Calculated properties

orthorhombic CsAcSiO$_4$ in P2$_1$2$_1$2$_1$, no. 19
functional: r²SCAN
cell volume per atom: 16.2 Å³ per atom

monoclinic Ca$_2$CrRe$_2$O$_{12}$ in C2/c, no. 15
functional: r²SCAN
high-frequency dielectric constant ε$_∞$ (r2SCAN): 3.35

monoclinic Bi$_2$O$_3$ in C2/c, no. 15, (20$\bar{3}$)-oriented surface
functional: r²SCAN+rVV10
surface energy σ: 0.36 J/m^2

tetragonal MgAs$_2$ in I4$_1$22, no. 98, temperature: 300
functional: r²SCAN
κ$_L$,c(300 K) from DFT (r2SCAN) + phonon BTE: 9.40 W/(m K)

Er2HfS5 in C2/m
functional: r²SCAN
heat of formation: -2.15 eV/atom

corundum-type Mg4Ta2O9 in P-3c1
functional: r²SCAN, at 300 K with vibrations
equilibrium volume at room temperature (r2SCAN + phonons): 10.90 Å³ per atom
measured: volume 10.82 Å³/atom (diffraction)

monoclinic Cd$_4$InGaAs$_2$S$_4$ in Cm, no. 8, (010)-oriented surface
functional: r²SCAN+rVV10
valence band maximum below the vacuum level: 5.78 eV

SnSi in F-43m, temperature: 600, bands: hse06, carriers: electrons, doping: 19
functional: r²SCAN's bands fitted to HSE06's (with spin-orbit coupling)
E$_{CBM}$ − E$_{VBM}$ of the bands used (HSE06+SOC): 0.99 eV

tetragonal TaNb$_4$C$_5$ in I4/m, no. 87
functional: r²SCAN
calculated density: 9.06 g cm⁻³
decomposition energy ΔE$_d$ (compound minus competing phases): 12 meV per atom
E$_{coh}$ per atom: 7.82 eV/atom
Fermi-level density of states: 0.34 per eV per atom

orthorhombic GeRe$_2$O$_6$ in Pbcn, no. 60
functional: r²SCAN
remark: without scattering by spins
κ$_{ph}$,a (300 K, r2SCAN BTE): 18.55 W/(m K)
r2SCAN lattice thermal conductivity κ$_L$ in the b direction at room temperature from the phonon Boltzmann equation: 24.07 W/(m K)
κ$_L$,c(300 K) from DFT (r2SCAN) + phonon BTE: 31.70 W/(m K)
isotopically pure average lattice thermal conductivity at room temperature (r2SCAN, BTE): 25.29 W/(m K)
LTC in the direction of easiest heat flow at room temperature from the phonon Boltzmann equation at the r2SCAN level: 31.70 W/(m K)

tetragonal Li$_2$SrGeS$_4$ in I$\bar{4}$2m, no. 121
functional: r²SCAN with the gap of HSE06, with independent particles
imaginary part of the film's refractive index at 193 nm: 1.12
n (film, λ = 193 nm): 2.98

trigonal KAl$_3$SnP$_4$ in P3m1, no. 156
functional: r²SCAN+rVV10
cell volume per atom: 23.3 Å³ per atom

orthorhombic BiBeSiBO$_6$ in Pca2$_1$, no. 29
functional: r²SCAN
heat of formation: -2.42 eV/atom

tetragonal SrCaF in P4/nmm, no. 129, (102)-oriented surface
functional: r²SCAN
work function Φ: 2.68 eV

orthorhombic NaMo$_3$O$_8$ in Amm2, no. 38
functional: r²SCAN
cell volume per atom: 12.4 Å³ per atom

Si11As4 in F-43m
functional: r²SCAN
shear modulus of elasticity: 57 GPa
tensile modulus: 137 GPa

rhombohedral Ba$_2$Zr$_7$O$_{16}$ in R$\bar{3}$, no. 148
functional: r²SCAN
calculated density: 5.89 g cm⁻³
decomposition energy ΔE$_d$ (compound minus competing phases): 34 meV per atom
E$_{coh}$ per atom: 7.22 eV/atom

orthorhombic LiAl$_2$PS$_2$ in Cmc2$_1$, no. 36, (010)-oriented surface
functional: r²SCAN
valence band maximum below the vacuum level: 5.44 eV

Al2SiTe in I-42d
functional: HSE06+D3, of the electrons alone, at long wavelengths
birefringence: 0.021
RI: 3.062

hexagonal HfZrB$_4$ in P6/mmm, no. 191, spin-orbit: if heavy
functional: Ziman's formula (on r²SCAN's electron-phonon coupling, with PBEsol's spin-orbit correction)
temperature coefficient of the phonon-limited resistivity at room temperature (r2SCAN, with any spin-orbit correction): 0.511 % per K

trigonal MnFe$_2$Co$_3$ in P$\bar{3}$m1, no. 164
functional: r²SCAN
heat of formation: -0.23 eV/atom

orthorhombic RbKHfTaON$_3$ in Pbca, no. 61
functional: r²SCAN
calculated density: 5.83 g cm⁻³
decomposition energy ΔE$_d$ (compound minus competing phases): 65 meV per atom
E$_{coh}$ per atom: 5.71 eV/atom

orthorhombic AuSi$_2$P$_3$ in Cmc2$_1$, no. 36
functional: HSEsol
cell volume per atom: 18.6 Å³ per atom

cubic BaMg(TeO$_3$)$_2$ in Pa$\bar{3}$, no. 205
functional: r²SCAN
calculated density: 4.82 g cm⁻³
decomposition energy ΔE$_d$ (compound minus competing phases): 148 meV per atom
E$_{coh}$ per atom: 4.39 eV/atom